HSE06+D3 gives RbAuI₃ (C2/m, No. 12) a calculated E_g of 0.98 eV. When it is measured, the band gap is 1.11 eV (distorted double perovskite, monoclinic, powder absorption spectroscopy).
revTPSS gives PbCl2-type ThS2 (Pnma) an atomic volume of 22.3 Å3/atom. When it is measured, the volume is 22.25 Å³/atom (diffraction).
DFT (r2SCAN) predicts that 2H-MoSe2 (P63/mmc) has a static ε_r of 12.4. As measured, it has a static permittivity of 17.8 (2H, in the basal plane, infrared reflectivity).
DFT (LDA) predicts that CeRhIn5 (P4/mmm) has a c33 of 148 GPa, a c44 of 51.6 GPa and a c66 of 43.0 GPa. Experiment gives it a C33 of 141.4 GPa (tetragonal HoCoGa5 type, single crystal, 300 K, resonant ultrasound spectroscopy), a C44 of 43.4 GPa (tetragonal HoCoGa5 type, single crystal, 300 K, resonant ultrasound spectroscopy) and a C66 of 41.8 GPa (tetragonal HoCoGa5 type, single crystal, 300 K, resonant ultrasound spectroscopy).
DFT (PBE) gives RbY(TeO₃)₂ (Pnma, No. 62) a calculated smallest direct gap of 3.25 eV.
r2SCAN+D4 predicts that cubic double perovskite barium zinc tungstate has an atomic volume of 13.3 Å3/atom. As measured, it has a volume of 13.37 Å³/atom (diffraction).
DFT (r2SCAN) predicts that La₅Ge₃ (P6₃/mcm, No. 193) has a local spin moment on La of 0.14 μ_B.
optB88-vdW predicts that Ta2AlC MAX phase (P63/mmc) has a lattice parameter a of 3.097 angstrom and a unit cell dimension c of 13.906 angstrom. When Ta2AlC (P63/mmc) is measured, a = 3.08 Å (powder, X-ray diffraction).
DFT (LDA) gives beta-CdP2 (P43212) an ε_∞ of 10.4. As measured, CdP2 (tetragonal) has an electronic permittivity of 7.7 (single crystal, along c, 300 K, infrared reflectivity oscillator fit).
MS2 predicts that MnI2 (P-3m1) has an atomic volume of 35.3 Å3/atom.
vdW-DF-cx predicts that jadarite NaLiHSiB₃O₈ has a K_0 of 55 GPa.
r2SCANh gives NaH₃Se₂O₆ (sodium trihydrogen selenite) (P2₁/c, No. 14) a heat of formation of -1.07 eV/atom. When NaH3Se2O6 (P21/c) is measured, the formation enthalpy is -1316.6 kJ/mol (single crystal, 298.15 K, solution/reaction calorimetry).
PBE+D3 gives KB₆ (potassium hexaboride) (Pm3̄m, No. 221) a lattice parameter a of 4.193 angstrom. In experiments on KB6 (Pm-3m), a = 4.232 Å (CaB6 type, 300 K, X-ray diffraction).
SCAN gives rock-salt NaCl a lattice parameter a of 5.564 angstrom. As measured, it has a = 5.63 Å (X-ray diffraction).
revTPSS gives 1T-titanium diselenide (P3̄m1, No. 164) an atomic volume of 21.9 Å3/atom. Experimentally, it has a volume of 21.80 Å³/atom (diffraction).
DFT (PBEsol) gives Ag₂PdO₂ (Immm, No. 71) a lattice parameter a of 2.978 angstrom, a lattice constant b of 4.498 angstrom and a unit cell dimension c of 9.926 angstrom. Experiment gives Ag2PdO2 (Immm) a = 3.008 Å (X-ray powder diffraction, on the paper's own axes).